[PBEsol] AlGa3Sb4O16 [C2]: average electron effective mass = 0.23 m₀
[SevenNet-0 (machine-learned potential)] La2Al2Se [R-3m]: incompressibility = 70 GPa
[WC] NaAlH4 [I41/a], (101) surface, 4.5 Å film (remark: doubtful: it includes the strain energy of another functional's geometry): specific surface energy = 0.2 J/m²
[r2SCAN] Ba2TaS2Se2 (100) [I4/mmm], 4.8 Å thick layer: work function φ = 2.8 eV
[vdW-DF2] Sn3Se4 (001) [C2/m], 6.2 Å thick layer: conduction band minimum below the vacuum level = 4.3 eV
[r2SCAN] Ga3As2N [Cmc21]: E_f = -0.4 eV per atom
[PBEsol] Ti5Ge3 [P63/mcm], substitutional Ni on the Ge site, 1/12 substitution: substitution energy = 1.6 eV
[r2SCAN+D3(BJ)] Nb3WSe8 [Cm], sheet, 1 layer: near-Fermi-level density of states (DOS, window half-width ≈ 0.2 eV) = 0.510 states/eV per atom
[HSE06] Cs6OTe2 [Fm-3m], substitutional As on the Te site, with 25% arsenic (remark: doubtful: the run may have ended in a false, metastable or unconverged electronic or spin state): theoretical width of the largest electronic gap close to E_F = 0.965 eV, theoretical occupied-unoccupied gap = 0.000 eV
[r2SCAN] L12 Pt3In [Pm-3m], Au substituting for In, 1 in 8: substitution energy = 2.3 eV
[HSE06] Na2LiCoH6 [Fm-3m], (110) surface, 4.9 Å film: valence band maximum below the vacuum level = 6.0 eV
[HSE06] MnAu3, (100) film, about 8 Å thick, with Pd for the outermost Au: near-Fermi-level density of states (DOS, window half-width ≈ 0.2 eV) = 0.269 states/eV per atom, spin polarization P close to the Fermi level = -4.38 %, highest spin moment of any atom = 4.607 μ_B
[HSE06] RbYTl2I6 [R3]: theoretical band gap = 4.0 eV
[r2SCAN] LaYO3 (lanthanum yttrium oxide) [P-6m2], substitutional As on the O site, 1/18 substitution: lattice constant a = 6.367 Å, c-axis lattice parameter = 3.187 Å, average distance from the dopant site to its 4 nearest neighbors = 2.824 Å, volume change per atom = 6.561 %
[MACE-MPA-0+D3(BJ) (machine-learned potential)] LiNbO3-type magnesium metatitanate [R3c]: incompressibility = 163 GPa [experiment: MgTiO3 (R-3): bulk modulus 161 GPa (single crystal, high-pressure single-crystal X-ray diffraction)]
[r2SCAN] Zr2V2C3N [C2/m]: lattice constant a = 5.476 Å, unit cell dimension b = 3.160 Å, c-axis lattice parameter = 10.10 Å, theoretical density = 6.464 g/cc, nearest-neighbor distance averaged over all atoms = 2.184 Å, average bond length from Zr to its 6 closest atoms = 2.270 Å
[r2SCAN+rVV10] MnCoGe (010) [Pnma], 7.4 Å thick layer: magnetic moment per atom = 1.6 μB per atom
[HSE06] TaMoRuCo4Rh [Amm2]: volume = 12 Å³/atom
[MACE-MPA-0 (machine-learned potential)] Ca2CoC [I-42d], substitutional Sr on the Ca site, 1/12 substitution: substitution energy = 0.3 eV
[SCAN+rVV10] Cd3HgSSe3 [Amm2]: theoretical band gap = 0.4 eV
[PBEsol] Cs2NaLaBr4Cl2 [I4/mmm]: E_f = -2.1 eV per atom
[rMS-RPBEl] Nb2Mo2S5Se3 [P1], Te substituting for Se (site 1 of 3), 1 in 6 (remark: doubtful: it includes the strain energy of another functional's geometry): substitution energy = 0.4 eV
[r2SCAN+rVV10] CoNiSi2 (010) [Pmc21], 11.5 Å thick layer: work function φ = 4.2 eV
[LAK] Co2PdNi [P3m1] (remark: doubtful: it includes the strain energy of another functional's geometry): E_f = 0.1 eV per atom